## Ge2 Mn2 Yb1 (I4/mmm, #139), (100)-oriented surface, 7.8 Å thick layer
PBEsol+SOC results
remark: 4f moments left out
net spin moment: 0.89 μB per atom

## In2 Mn1 O8 Te1 (Cmmm, #65), (100)-oriented surface, 9.9 Å thick layer
r2SCAN+rVV10 results
surface energy: 2.04 J/m²

## Al3 La1 Sc2 (P4/mmm, #123), (110)-oriented surface, 4.9 Å thick layer
DFT-LDA results
density of states within about 0.2 eV of the Fermi energy: 0.805 states/eV per atom

## Mg2Cd2TeS3 (Cm)
HSE06 hybrid DFT results
remark: doubtful: it includes the strain energy of another functional's geometry
E_f: -1.01 eV atom⁻¹

## O6 Ta2 V1 (P42/mnm, #136)
revPBE0 results
remark: not the ground state
calculated largest energy gap near the Fermi level: 2.321 eV
calculated electronic gap between occupied and empty levels: 2.321 eV
largest local spin magnetic moment μ_spin: 2.377 μB

## HgSb2SeSCl2 (Cm)
HSE06 hybrid DFT results
remark: doubtful: it relaxed to a cell whose proportions differ from the given one's by over 8%
E_f: -0.44 eV atom⁻¹

## Au4In5Sn3 (Fmm2), neutral Au vacancy, 24-atom cell
PBEsol+D3(BJ) results
remark: doubtful
density of states within about 0.4 eV of the Fermi energy: 0.368 states/eV per atom

## Ba2 Nb1 O4 (I4/mmm, #139), (001)-oriented surface, 13.2 Å thick layer
PBEsol+DMFT results
calculated E_gap: 0.00 eV

## ordered In0.5Al0.5P0.75As0.25 (Fmm2, #42), Sn at the As position (Sn_As), substitution level 1/4
GGA-PBEsol results
remark: doubtful
total magnetization of the cell: 0.413 μB
largest local spin magnetic moment μ_spin: 0.063 μB

## L12 TaRh3
rMS-RPBEl results
density of states within about 0.4 eV of the Fermi energy: 0.544 states/eV per atom

## high-pressure uranium trioxide, (100)-oriented surface, 13.0 Å thick layer
N12 results
conduction band minimum below the vacuum level: 5.16 eV

## CaIn6Ga (P4/mmm), neutral In vacancy (site 1 of 2), 32-atom cell, from the pure elements
rev-vdW-DF2 results
remark: doubtful: it includes the strain energy of another functional's geometry
ΔEf: 0.70 eV

## SrSiO3 (Pna21), Sb substituting for Si, 1 in 8
DFT-LDA results
remark: doubtful: it includes the strain energy of another functional's geometry
substitution energy E_sub: 6.51 eV

## Cu4 Zn3 (I4/mmm, #139), neutral Cu on the Zn site (Cu_Zn) (next to 10 Cu and 4 Zn), periodic cell with 35 atoms
r2SCAN meta-GGA results
density of states within about 0.4 eV of the Fermi energy: 0.266 states/eV per atom

## Cd2 Hg1 Te3 (P3m1, #156)
HSE06 hybrid DFT results
calculated largest energy gap near the Fermi level: 0.771 eV
calculated electronic gap between occupied and empty levels: 0.771 eV

## La2Co2O5 (C2/c)
HSE06 hybrid DFT results
volume per atom: 13.0 Å³/atom

## Ca1 Zn1 (Cmcm, #63), neutral missing Ca atom (v_Ca), supercell size: 24 atoms, chemical potential limit: Zn-rich
r2SCAN meta-GGA results
ΔEf: 1.50 eV

## Ag1 S3 Ta1 (Cmcm, #63)
GGA-PBEsol results
volume per atom: 17.9 Å³/atom
measured: volume 18.39 Å³/atom (diffraction)

## Ta2Fe3Ga (P63/mmc), (10-10) surface, 4.2 Å film
PBEsol+DMFT results
largest long-lived d-shell local moment in the paramagnetic state: 2.258 μB
largest unscreened (instantaneous) d-shell local moment: 2.548 μB
m*/m_band: 2.907

## MgTlO6I (P312)
optPBE-vdW results
average electron effective mass: 0.21 mₑ

## Cs2 Er1 F6 Na1 (I4/mmm, #139), Rb at the Cs position (Rb_Cs), substitution level 1/6
r2SCAN meta-GGA results
remark: not the ground state; doubtful: the cell isn't fully relaxed
total magnetization of the cell: 9 μB
largest local spin magnetic moment μ_spin: 2.963 μB

## P1 S3 Zn1 (P-1, #2), isolated sheet, 1-layer-thick film
HSE06+D3 results
remark: doubtful
mh* (harmonic average over directions): 0.748 mₑ

## Ga2 La1 Pd1 Rh1 (I-4m2, #119), Ag at the Pd position (Ag_Pd), substitution level 1/5
MS-B86bl results
density of states within about 0.4 eV of the Fermi energy: 0.626 states/eV per atom

## Ag1 Al3 Cu1 Pt1 (Pmm2, #25), neutral Al on the Cu site (Al_Cu), 24-atom simulation cell, with respect to the elemental phases
GGA-PBEsol results
ΔEf: 0.31 eV

## Cu4NiSi2S7 (P1), Ga substituting for Si, 1 in 4
HSE06 hybrid DFT results
density of states within about 0.4 eV of the Fermi energy: 0.194 states/eV per atom
spin polarisation in the vicinity of the Fermi level: 34.00 %
total magnetization of the cell: 3.09 μB
largest local spin magnetic moment μ_spin: 1.437 μB

## Ag2HgSiSe4 (I-42m), (100) surface, 11.7 Å film
GGA-PBEsol results
conduction band minimum below the vacuum level: 4.94 eV

## Li3NbO4 (I-43m)
HSE06 hybrid DFT results
calculated largest energy gap near the Fermi level: 5.645 eV
calculated electronic gap between occupied and empty levels: 5.645 eV

## TaRu2Ge (I4/mmm), (100) surface, 6.2 Å film
HSE06 hybrid DFT results
calculated E_gap: 0.00 eV

## Cu1 Nb1 Sn1 (Pnma, #62), (010)-oriented surface, 7.8 Å thick layer
r2SCAN+SOC results
calculated E_gap: 0.00 eV

## Cd2 O6 W1 Zn1 (P21/c, #14), (010)-oriented surface, 8.2 Å thick layer
HSE06 hybrid DFT results
surface energy: 0.83 J/m²

## Mg1 O3 Sn2 (Pmmn, #59), neutral missing Mg atom (v_Mg), 24-atom simulation cell, with respect to the elemental phases
r2SCAN+D3(BJ) results
ΔEf: 5.19 eV

## Al2 C3 Th2 (Pnnm, #58), (010)-oriented surface, 17.3 Å thick layer
PET-MAD-S 1.6 (machine-learned potential) results
surface energy: 2.18 J/m²